First-principles data

MoP (Pnma, orthorhombic) / optPBE-vdW / mean atomic volume: 14.9 Å^3/atom [experiment: MoP (P-6m2): volume 14.35 Å³/atom (diffraction)]
NiBiTe (Pmn21) / HSEsol / calculated electronic band gap: 0.00 eV
PdKH(100) (Cmcm, orthorhombic), t_film = 13.6 Å / DFT (r2SCAN) / valence band maximum below the vacuum level: 3.07 eV
GaZn3O4 (I-42m, tetragonal) / r2SCAN+rVV10 / DOS within ~0.4 eV of EF: 0.100 states/eV per atom
MgTiFe4 (F-43m), Zn substituting for Mg, 1 in 4 / r2SCAN+rVV10 (remark: doubtful) / DOS within ~0.4 eV of EF: 0.779 states/eV per atom / spin polarization near the Fermi level: -46.93 % / total spin magnetic moment of the cell: 30.23 μB / largest atomic spin magnetic moment: 2.517 μB
PtKF6 (R-3, rhombohedral) / N12 / DOS within ~0.2 eV of EF: 1.307 states/eV per atom
ZnMoO4 (P21/c) / hybrid DFT (HSE06) / calculated minimum direct energy gap: 5.968 eV [experiment: ZnMoO4 (wolframite, P2/c): band gap 3.22 eV]
Al2GaAs3 (P3m1, trigonal), neutral As-site vacancy (VAs) (next to 1 Al and 3 Ga), pure-element reservoirs, 24-atom supercell / PET-MAD-S 1.6 (machine-learned potential) / formation energy E_f: 3.67 eV
GaCuTe2 (P3m1, trigonal) / DFT (r2SCAN) / elastic modulus C33: 110.5 GPa / elastic modulus C44: 19.18 GPa / VRH Poisson's ratio: 0.315 / vL (polycrystal): 3.696 km/s / transverse acoustic velocity vT in polycrystalline form: 1.921 km/s / Debye temperature from elastic constants: 211.9 K [experiment: GaCuTe2 (I-42d): longitudinal speed of sound 3.985 km/s (polycrystal, ultrasonic pulse-echo), transverse speed of sound 2.072 km/s; GaCuTe2 (chalcopyrite, I-42d): Debye temperature 183 K]
SrNiAl2 (Cmcm) / DFT (PBEsol) / DOS within ~0.4 eV of EF: 0.515 states/eV per atom
ScHCl (R-3m, rhombohedral) / vdW-DF-C09 / mean atomic volume: 14.9 Å^3/atom
Heusler MnCo2Si (Fm-3m) / DFT (LDA) / DOS within ~0.4 eV of EF: 0.554 states/eV per atom / spin polarization near the Fermi level: 12.04 % / largest atomic spin magnetic moment: 2.849 μB [experiment: ordered moment 3.57 μB (Heusler, for Mn)]
Rh2Ti2Y(100) (I4/mmm, tetragonal), t_film = 4.2 Å / PET-OMAD-S (machine-learned potential) / surface formation energy: 1.58 J/m²
Ir4Cr(001) (I4/m, tetragonal), t_film = 9.4 Å / PBEsol+DMFT / largest lasting magnetic moment of any d shell in the paramagnetic regime: 3.852 μB / largest instantaneous d-shell magnetic moment: 4.033 μB
GaAlIn3P2As3 (Pm, monoclinic) / DFT (PBEsol) / enthalpy of formation: -0.24 eV atom⁻¹
MnFe2Ga (Immm), (010) surface, 8.0 Å film / DFT (PBEsol) / net magnetic moment μ: 1.67 μB per atom
Mo6Al (C2/m, monoclinic) / EAM (force field) / mean atomic volume: 16.0 Å^3/atom
ZrRhAl5 (P4/mmm) / DFT (r2SCAN) / a-axis lattice constant: 4.177 angstrom / lattice parameter c: 6.757 angstrom
Sn3GaIn2Ag2 (C222, orthorhombic) / DFT (PBEsol) / enthalpy of formation: 0.06 eV atom⁻¹
Hf3TaC2N2 (Cmmm), neutral Hf vacancy (next to 2 C and 4 N), 32-atom cell, from the pure elements / DFT (LDA) (remark: doubtful: it includes the strain energy of another functional's geometry) / formation energy E_f: 4.23 eV
AlGaNAs (Pmn21, orthorhombic) / HISS (remark: doubtful) / calculated minimum direct energy gap: 0.457 eV
Co7Ti4Ge6 (Im-3m, cubic) / DFT (LDA) / DOS within ~0.4 eV of EF: 0.788 states/eV per atom
InKBr3 (R3, rhombohedral) / hybrid DFT (HSE06) / enthalpy of formation: -1.34 eV atom⁻¹
Ga4BAs4Sb (R3m, rhombohedral), neutral B-site vacancy (VB), pure-element reservoirs, 40-atom supercell / PET-OMat-S (machine-learned potential) / formation energy E_f: -0.33 eV